Simulation summary

compound & symmetry & system & method & remark & result & measured \\
\hline
Al2Se4Zn & Ama2, no. 40 & - & r2SCAN & doubtful: it includes the strain energy of another functional's geometry & E_form -0.97 eV/atom & - \\
O4TiV & Cmmm, no. 65 & - & PBE & - & E_form -2.67 eV/atom & - \\
cubic BaO3Zr & Pm-3m, no. 221 & +0.8% (110) biaxial strain & TASK & - & computed smallest direct gap 4.484 eV & unstrained BaO3Zr (cubic perovskite, Pm-3m): smallest direct gap 4.86 eV (UV-visible transmittance) \\
Si4TaTi3 & Pmmm, no. 47 & - & LAK & doubtful: it includes the strain energy of another functional's geometry & E_form -0.36 eV/atom & - \\
ClNZr & - & 2D form, under an in-plane biaxial strain of -2.4% & WC & without LO-TO splitting & highest optical phonon frequency at Γ 716 cm^-1 & - \\
ordered In0.4Ga0.2Al0.4P & Cm, no. 8 & - & PBE & - & directionally averaged hole effective mass (harmonic mean) 0.244 m_e & - \\
ordered In0.5Al0.5N & P-4m2, no. 115 & - & GW (G₀W₀@PBE) & - & computed smallest direct gap 2.068 eV & In0.5Al0.5N (alloy, wurtzite, P63mc): optical gap 2.56 eV (film, sputtered on sapphire, degenerate n-type 10^20-10^21 cm-3, Burstein-Moss shifted) \\
Cu2Ga3Al3 & P-4m2 & at 20 GPa & PBEsol & - & electronic DOS in a window of about ±0.2 eV centered on the Fermi energy 0.297 states/eV per atom & - \\
body-centered cubic Ir & - & - & vdW-DF & - & mean atomic volume 15.7 Å³ per atom & Ir (Fm-3m): volume 14.15 Å³/atom (diffraction) \\
CsPbClI2 & Pmmm & - & PBEsol0 & - & computed smallest direct gap 3.763 eV & - \\
FeSb2 & I4/mcm, no. 140 & -1% axial strain in the [001] direction & PBEsol & - & magnetic moment per atom 0.00 μB/atom & - \\
C2Mo & P6222, no. 180 & - & PET-OMat-S (machine-learned potential) & - & E_form 1.17 eV/atom & - \\